Crystal  Symmetry  System  Theory  Result  lab value
pyrite-type MgF2  -  -  r2SCAN  volume 9.9 Å³ per atom  MgF2 (P42/mnm): volume = 10.88 Å³/atom (diffraction)
trigonal indium aluminum antimonide (InAlSb2)  P3m1  under biaxial strain of -0.75% in the (0001) plane  HSE06  calculated direct band gap 1.085 eV  -
monoclinic strontium scandium niobium oxide (Sr2ScNbO6)  C2/m  +1.2% shear deformation between [001] and [010]  r2SCAN  static dielectric constant 40.4  -
monoclinic scandium titanium oxide (Sc2Ti2O7)  C2/m  -  HSE06+BSE  binding energy Eb of the lowest-energy direct exciton 1.152 eV; E_opt (first bright exciton) 4.423 eV; BSE refractive index at 589 nm 2.190  -